We ran DFT-LDA on a 2D form of SnSSe (cell parameters taken from WSSe) and found that its mean distance to the nearest neighbour is 2.614 Å, its height between the outermost atoms is 3.846 Å and its mean distance from the Sn site to its 6 nearest neighbours is 2.668 Å.
When a 2D form of GeP (in-plane εxx = εyy = +1.5%) is calculated with DFT-LDA (remark: without LO-TO splitting), the highest zone-center phonon is 370 cm⁻¹.
When SiSn (I-4m2) is calculated with DFT (PBE), the volume is 21.9 Å³ per atom.
When TiVO₄ (I4̄m2) (relaxed from F₂₂₂) is calculated with DFT (PBEsol), the volume is 10.9 Å³ per atom.
We ran PET-OMat-S (machine-learned potential) on ZnSnPbCl6 (P312) and found that its volume is 27.6 Å³ per atom.
When ScLuAl₂O₆ (Pmma) is calculated with WC, the calculated band gap is 3.68 eV.
When Al2SeS (P3m1) (+3% biaxial strain in the (0001) plane) is calculated with HSE06@PBE, the calculated smallest direct gap is 2.508 eV.
When ordered Hf₀.₅Ti₀.₅O₂ (C2/m) is calculated with DFT (PBEsol), the lattice constant a is 10.81 Å, the lattice constant b is 3.914 Å, the lattice constant c is 7.688 Å, the density is 6.331 g/cm³, the mean distance to the nearest neighbour is 1.944 Å and the β of the conventional cell is 110.6 °. Experiment gives Hf0.5Ti0.5O2 (Pbcn) a density of 7.21 g/cm³.
We ran PET-OMAD-S (machine-learned potential) on a 2D form of BiSb₃Se₂Te₄ (in-plane uniaxial ε = +1.6%, ⊥ shortest lattice translation) and found that its energy relative to the unstrained cell is 1.103 meV/atom and its uniaxial stress, positive in tension is 0.721 N/m.
We ran DFT-LDA on Hf₅SiN₈ (I4̄) and found that its calculated smallest direct gap is 1.778 eV.
We ran MACE-MPA-0 (machine-learned potential) on ordered Mg₀.₅Zn₀.₅ (P6₃/mmc) (uniaxial [0001] strain of +2.4%) and found that its volume is 18.3 Å³ per atom.
When AgNiCu2Al4 (Pmmm) (+4.5% biaxial strain in the (001) plane) is calculated with DFT (PBE) (remark: doubtful), the energy relative to the unstrained cell is 15.45 meV/atom.
When Ga₃ScO₆ (R3) is calculated with DFT (PBE), the hole mass (harmonic mean over directions) is 1.956 m_e, the shear modulus (Hill average) is 78.21 GPa, the Young's modulus (Hill average) is 205.9 GPa, the elastic constant C11 is 325.4 GPa and the elastic constant C12 is 157.2 GPa.
When InAlN2 (R-3m) is calculated with DFT (PBEsol), the elastic constant C33 is 469.2 GPa, the elastic constant C44 is 121.4 GPa, the Poisson's ratio (Hill average) is 0.241, the longitudinal speed of sound in a polycrystal is 7.635 km/s, the transverse speed of sound in a polycrystal is 4.462 km/s and the elastic Debye temperature is 674.5 K.
We ran HSE06@PBE on KSrCO₃F (P6̄m2) (+4.5% [0001] uniaxial strain, lateral dimensions fixed) and found that its calculated band gap is 5.81 eV. In experiments on unstrained KSrCO3F (P-6m2), the optical gap is 6.36 eV (single crystal, UV transmission cut-off wavelength).
We ran DFT (PBEsol) on ordered InP₀.₅Sb₀.₅ (P3m1) (under biaxial strain of +0.5% in the (112̄0) plane) and found that its energy relative to the unstrained cell is 0.424 meV/atom and its mean in-plane stress, positive in tension is 0.468 GPa.